With PET-MAD-S 1.6 (machine-learned potential), we obtain for trigonal Ti$_{3}$NbAl$_{2}$ [P$\bar{3}$m1, trigonal] a volume per atom of 16.6 Å³/atom.

In the lab, unstrained ZnO (P63mc) shows a volume of 11.90 Å³/atom (293 K, diffraction). With GGA-PBEsol, we obtain for rock-salt ZnO [Fm-3m] (+0.75% uniaxial strain along [001]) a volume per atom of 9.8 Å³/atom.

With r²SCAN, we obtain for CoNi2Ga3 [P4/mmm] (at 8 GPa) a volume per atom of 11.3 Å³/atom.

Measurements on Sr2Pt2Cd (Immm) find a volume of 24.86 Å³/atom (293 K, diffraction). With PET-OMat-S (machine-learned potential), we obtain for orthorhombic Sr$_{2}$Pt$_{2}$Cd [Immm, orthorhombic] a volume per atom of 25.6 Å³/atom.

With GGA-PBEsol, we obtain for cubic ZnTiF$_{6}$ [Fm$\bar{3}$m, cubic] (+1.5% (001) biaxial strain) a volume per atom of 15.0 Å³/atom.

In experiments on GaN (P63mc) at ambient pressure, the volume is 11.52 Å³/atom (diffraction). Calculations on rhombohedral GaN [R3m, rhombohedral] (at a pressure of 5 GPa) with GGA-PBEsol yield a volume per atom of 11.1 Å³/atom.

Calculations on tetragonal Ga$_{4}$PAs$_{2}$Sb [P$\bar{4}$m2, tetragonal] with r²SCAN yield a volume per atom of 23.5 Å³/atom.

Calculations on ScTi3Ag4 [I4mm] with HSE12 yield a volume per atom of 17.7 Å³/atom.

Experimentally, YPd2Sn (Fm-3m) at ambient pressure has a volume of 18.96 Å³/atom (diffraction). With r²SCAN, we obtain for full-Heusler YPd$_{2}$Sn (at a pressure of 5 GPa) a volume per atom of 18.5 Å³/atom.

Calculations on orthorhombic Nb$_{11}$Fe [Immm, orthorhombic] with r²SCAN+rVV10 yield a volume per atom of 17.2 Å³/atom.

Calculations on monoclinic W$_{2}$MoS$_{6}$ [Cm, monoclinic] (+1.2% (001) biaxial strain) with r²SCAN+D3(BJ) yield a volume per atom of 18.3 Å³/atom.

In the lab, MoCl3 (C2/c) shows a volume of 22.32 Å³/atom (diffraction). With mBEEF, we obtain for rhombohedral MoCl$_{3}$ [R$\bar{3}$c, rhombohedral] (remark: not the ground state) a volume per atom of 23.5 Å³/atom.